Computed values

Crystal, Symmetry, System, Functional, Remark, Result, experiment
CoIrNi2Si8, R-3m, -, GFN1-xTB (tight binding), -, elastic constant C44 15.99 GPa; highest zone-centre vibration of the computed cell 331.7 cm⁻¹; Poisson's ratio (Hill average) 0.435; longitudinal speed of sound in a polycrystal 5.078 km/s; transverse speed of sound in a polycrystal 1.717 km/s; elastic Debye temperature 236.0 K, -
KSrCO3F, Amm2, "Bi substitutional on Sr (Bi_Sr), +2% biaxial strain in the (11-20) plane, 1/4 doping", MS2, -, calculated widest gap near the Fermi level 2.764 eV; calculated gap between filled and empty levels 0.841 eV, "undoped KSrCO3F (P-6m2): optical gap 6.36 eV (single crystal, UV transmission cut-off wavelength)"
NaSb (001), P21/c, 5.6 Å thin film, PBEsol, -, ionization energy 3.4 eV, -
MoSeTe, Pm, "Cl substitutional on Se (Cl_Se) (site 1 of 4), substituted fraction x = 1/8", LDA, doubtful: it includes the strain energy of another functional's geometry, substitution energy -0.7 eV, -
Cd2SSe, P3m1, "neutral S-on-Se antisite, 36-atom cell", HSE06, -, calculated widest gap near the Fermi level 1.885 eV; calculated gap between filled and empty levels 1.885 eV, -
MgZnSe2 (10-10), P63mc, 7.2 Å thin film, HSE06, -, electron affinity 3.7 eV, -
Sr2H3I, P-3m1, "Te substitutional on I (Te_I), substituted fraction x = 1/4", MACE-MPA-0 (machine-learned potential), -, substitution energy 0.6 eV, -
Mg2Zn3S3Se2 (11-20), R3m, 3.9 Å thin film, PW91, -, ionization energy 6.2 eV, -
Ti3WC2, Ima2, "B substitutional on C (B_C) (next to 4 Ti and 2 W), substituted fraction x = 1/8", r2SCAN, -, density of states within about 0.4 eV of the Fermi level 0.607 states/eV per atom, -
LaSH (100), P4/nmm, 12.2 Å thin film, HSE06@PBE, -, calculated band gap 1.7 eV, -
BaN2 (010), C2/c, 6.5 Å thin film, r2SCAN, -, density of states within about 0.2 eV of the Fermi level 0.555 states/eV per atom, -
BaSrHfTiO6, Pmmm, -, PBEsol+U, doubtful, hole mass (harmonic mean over directions) 1.368 m_e, -